First-principles data

Nb2 Si1 [P6₃/mmc, No. 194], cell parameters taken from Hf₂Si by r²SCAN -> ρ0λ along c 13.47 10⁻¹⁶ Ω m²
rocksalt barium selenide [Fm-3m, No. 225] by PBEsol -> mean atomic volume 35.1 A^3/atom [lab value: volume = 35.94 Å³/atom (diffraction)]